Computed values

## CrNi₆Sn (P4/mmm)
DFT (LDA) results
electronic DOS in a window of about ±0.2 eV centered on the Fermi energy: 0.937 states/eV per atom
spin polarization around the Fermi energy: 62.01 %
largest atomic spin magnetic moment: 1.447 μB

## Zr₄N₃O (Cmmm)
DFT (LDA) results
remark: doubtful: it includes the strain energy of another functional's geometry
formation energy per atom: -2.55 eV per atom

## CaB₆ (Pm-3m)
PET-OMat-S (machine-learned potential) results
formation energy per atom: -0.40 eV per atom
experiment: formation enthalpy -28.6 kcal/mol (298 K)

## Sc2Ir3Pb2 (R3m)
DFT-HSE06 results
atomic volume: 19.0 Å^3/atom

## CuBiTe (C2/c)
DFT-HSE06 results
formation energy per atom: -0.06 eV per atom

## FeCo₂Pb (Fm-3m)
HISS results
atomic volume: 15.2 Å^3/atom

## Fe₂CoB₂ (P4/mbm)
PBEsol+SOC results
computed E_g: 0.00 eV

## VO2 (I41/a), on the lattice of NbO2
HLE17 results
magnetization M: 0.33 μB/atom

## KTlCdSnS₄ (I222)
DFT-r2SCAN results
atomic volume: 25.9 Å^3/atom

## C₇H₆ClNO₂ (P-1)
rVV10 results
atomic volume: 10.2 Å^3/atom
experiment: volume 10.99 Å³/atom (293 K, diffraction)

## C8H10N2O6 (P1)
rVV10 results
remark: doubtful
electron effective mass: 4.93 m_e

## Co₂AuSn (P4/mmm), (100)-plane biaxial strain: -2%
PBEsol+DMFT results
maximum dynamically screened moment of a d shell in the paramagnetic state: 0.546 μB
max. d-shell μ_inst: 1.470 μB
quasiparticle mass renormalisation: 1.953

## Cd₇SSe₄Te₂ (R-3m)
DFT-r2SCAN results
computed E_g: 0.00 eV

## Mo₂CrTiN₄ (P-3m1)
MACE-MPA-0 (machine-learned potential) results
atomic volume: 9.6 Å^3/atom

## NiAl3 (Pmmm)
EAM (force field) results
remark: without LO-TO splitting
highest optical phonon frequency at Γ: 371 cm-1

## FePt₂Ni (P4/mmm), [110]–[001] shear strain: +4.5%
r2SCAN+SOC results
computed E_g: 0.00 eV

## Sr2BiI (R-3m)
DFT-PBEsol results
atomic volume: 39.5 Å^3/atom

## Cr₅Fe₃ (Cmmm)
MACE-MPA-0 (machine-learned potential) results
formation energy per atom: 0.10 eV per atom

## Ag₂HgSiS₄ (Pmn2₁), (001)-plane biaxial strain: -4.5%
DFT-HSE06 results
lowest photon energy hν with α ≥ 10 μm⁻¹: 3.207 eV
R at 589 nm: 20.09 %
refractive index at 589 nm: 2.624
Im(ñ) at 589 nm: 0.038
refractive index at 193 nm: 2.407
Im(ñ) at 193 nm: 1.311

## Co2Fe4Ni3 (C2/m)
EAM (force field) results
remark: without LO-TO splitting
highest optical phonon frequency at Γ: 267 cm-1

## Y2Ga4AlBN8 (Amm2)
DFT-r2SCAN results
computed lowest direct bandgap: 2.160 eV

## NO2 (P-1), at 6 GPa
HSE06+D3 results
remark: doubtful
hole effective mass (harmonic mean over directions): 1.284 m_e

## CaLa2CoO6 (R-3)
DFT-PBEsol results
atomic volume: 12.5 Å^3/atom

## Li₃CuCl₄ (R3m)
DFT-r2SCAN results
computed lowest direct bandgap: 2.265 eV